DFT results

* AlHSiSr in P3m1: DFT-r2SCAN calculated bandgap energy 0.89 eV; vs experiment: optical gap = 0.63 eV (at an unstated temperature, by optical absorption)
* Al3Ag in P4/mmm: r2SCAN+SOC calculated bandgap energy 0.00 eV
* wurtzite BP in P63mc: HSE06@PBE calculated bandgap energy 1.67 eV; vs experiment: BP (F-43m): band gap = 2.0 eV (300 K)
* TiTaVAl5 in P4/mmm: DFT-r2SCAN calculated bandgap energy 0.00 eV
* zinc blende aluminum phosphide: GW (G0W0@PBE) calculated bandgap energy 2.36 eV; vs experiment: band gap = 2.45 eV (300 K, indirect)
* B1 zinc oxide: PBE0@PBE calculated bandgap energy 3.46 eV; vs experiment: ZnO (P63mc): band gap = 3.2 eV (300 K)
* potassium iodide (KI) in Pm-3m: HSE06@PBE calculated bandgap energy 4.20 eV; vs experiment: KI (rocksalt, Fm-3m): band gap = 6.2 eV
* lithium zirconium nitride (Li2ZrN2) in P-3m1, -1% strain applied along the [11-20] axis: HSE06@PBE calculated bandgap energy 2.86 eV
* graphite (carbon) in P6_3/mmc, ε_biax = +2.4% in the (0001) plane: DFT-HSE06 calculated bandgap energy 0.00 eV; vs experiment: unstrained C (graphite, P63/mmc): band gap = 0.0 eV (0 K)
* indium nitride (InN), ε_biax = -0.8% in the (0001) plane: DFT (LDA) calculated bandgap energy 0.00 eV; vs experiment: unstrained InN (P63mc): band gap = 0.7 eV (300 K, direct)
* NaCl-type sodium bromide: HSE06@PBE calculated bandgap energy 5.34 eV; vs experiment: band gap = 7.5 eV (NaCl structure)
* scandium aluminum nitride ScAlN2 in R-3m: GLLB-SC calculated bandgap energy 2.33 eV
* Ag-Cu-Al compound AgCuAl2 in Fm-3m: DFT-r2SCAN calculated bandgap energy 0.00 eV
* SrSi2 in R-3m: DFT-PBEsol calculated bandgap energy 0.00 eV; vs experiment: SrSi2 (P4132): band gap = 0.04 eV (infrared optical conductivity)
* scheelite-type NaO4I in I41/a: PBE0@PBE calculated bandgap energy 4.66 eV
* Al2CNZr4 in P-3m1, keeping the Ti4Al2CN lattice: DFT-PBEsol calculated bandgap energy 0.00 eV
* FHK2 in P4/mmm: DFT-HSE06 calculated bandgap energy 5.30 eV
* diamond cubic Si in Fd-3m, at 4 GPa: GW (G0W0@PBE) calculated bandgap energy 1.00 eV; vs experiment: Si (diamond cubic, Fd-3m) at ambient pressure: band gap = 1.12 eV (300 K, absorptance spectroscopy with Tauc analysis)
* titanium aluminum carbide Ti3AlC in Pm-3m, -2.25% equibiaxial strain in (001), other strain components zero: DFT-PBE calculated bandgap energy 0.00 eV
* defect chalcopyrite cadmium aluminum selenide: DFT-HSE06 calculated bandgap energy 3.12 eV; vs experiment: band gap = 3.08 eV (13 K, optical energy gap)
* rock salt strontium selenide, +1.5% strain applied along the [001] axis: DFT-PBEsol calculated bandgap energy 2.05 eV; vs experiment: unstrained SrSe (NaCl type, Fm-3m): band gap = 3.81 eV (single crystal, 2 K, indirect, X conduction band to Gamma valence band)
* BAlP2 in P3m1: GLLB-SC calculated bandgap energy 0.89 eV
* indium aluminum nitride InAlN2 in P3m1: DFT-PBE calculated bandgap energy 0.89 eV; vs experiment: Al0.5In0.5N (alloy, wurtzite, P63mc): optical gap = 2.56 eV (film, sputtered on sapphire, degenerate n-type 10^20-10^21 cm-3, Burstein-Moss shifted)
* molybdenum tungsten carbide MoWC2 in P-6m2, keeping the TaWC2 lattice: DFT-r2SCAN calculated bandgap energy 0.00 eV; vs experiment: unstrained MoWC2 (hexagonal, P-6m2): band gap = 0 eV (a metal, no gap)
* wurtzite BAs in P63mc: DFT-HSE06 calculated bandgap energy 1.86 eV; vs experiment: BAs (cubic (zinc blende), F-43m): band gap = 1.82 eV (single crystal, 300 K, UV-visible absorption)
* yttrium scandium gallium nitride YScGaN3 in P3m1, keeping the YScInN3 lattice: PBE0 calculated bandgap energy 2.69 eV
* AlAsInP in Pmm2: HSE06@PBE calculated bandgap energy 1.78 eV
* Al2PSb in P-4m2, +2.4% uniaxial deformation along [110], cell otherwise fixed: GW (G0W0@PBE) calculated bandgap energy 1.16 eV
* LiBGeO4 in I-4: DFT (LDA) calculated bandgap energy 4.67 eV
* indium gallium phosphide InGaP2 in P3m1: HSE06@PBE calculated bandgap energy 1.41 eV; vs experiment: InGaP2 (alloy, F-43m): band gap = 1.9 eV (295 K)
* RbO3Br in R3m: HSE06@PBE calculated bandgap energy 5.26 eV
* PbCl2-type barium iodide: SCAN calculated bandgap energy 3.68 eV